{"formula": "ordered Sr0.5Ca0.5Al", "sg": "Amm2", "xc": "mBEEF", "remark": "doubtful: it relaxed to a cell whose proportions differ from the given one's by over 8%", "formation energy [eV per atom]": -0.24}
{"formula": "chalcopyrite CdGeAs2", "sg": "I-42d", "case": "+3% uniaxial strain along [110]", "xc": "PBEsol", "lowest optical phonon at the zone centre (negative if imaginary) [cm⁻¹]": 41.90}
{"formula": "scheelite-type calcium molybdenum oxide", "expt.": "highest zone-centre phonon 877 cm⁻¹ (Raman spectroscopy)", "xc": "PET-MAD-S 1.6 (machine-learned potential)", "remark": "without LO-TO splitting", "highest zone-center phonon frequency [cm⁻¹]": 863}
{"formula": "GaAlP2", "sg": "Pmc21", "xc": "LDA", "volume [Å³ per atom]": 19.9}
{"formula": "GaGe2Bi", "sg": "I-42d", "xc": "r2SCAN", "remark": "metallic, and in good metals electrons carry most of the heat; the lattice part leaves out scattering by electrons, so may be too high", "lowest optical phonon at the zone centre (negative if imaginary) [cm⁻¹]": 49.46, "mean lattice thermal conductivity at 300 K [W/(m K)]": 12.06, "lattice thermal conductivity across the c axis at 300 K [W/(m K)]": 12.28, "lattice thermal conductivity along the c axis at 300 K [W/(m K)]": 11.63, "mean lattice thermal conductivity at 300 K with a single isotope of each element [W/(m K)]": 12.29}
{"formula": "Al4NP2As", "sg": "P-4m2", "xc": "AM05", "volume [Å³ per atom]": 17.8}
{"formula": "CoNiCu", "sg": "P3m1", "xc": "PBEsol", "calculated band gap [eV]": 0.00}
{"formula": "KSe", "sg": "P63/mmc", "xc": "HSE06", "calculated smallest direct gap [eV]": 1.934}
{"formula": "Au2In3Ag", "sg": "R3m", "xc": "PBEsol", "bulk modulus [GPa]": 83}
{"formula": "MgTiCuPt", "sg": "F-43m", "xc": "MACE-MPA-0 (machine-learned potential)", "bulk modulus [GPa]": 122}
{"formula": "Hf3TaO", "sg": "Pm-3m", "case": "+3% uniaxial strain along [110]", "xc": "r2SCAN+SOC", "density of states within about 0.2 eV of the Fermi level [states/eV per atom]": 0.455, "energy relative to the unstrained cell [meV/atom]": 10.73, "uniaxial stress, positive in tension [GPa]": 6.500}
{"formula": "zinc-blende AlP", "sg": "F-43m", "case": "-2.4% biaxial strain in the (111) plane, other dimensions held", "expt.": "unstrained AlP (F-43m): smallest direct gap 3.6 eV (298 K)", "xc": "MGGAC", "calculated smallest direct gap [eV]": 4.350}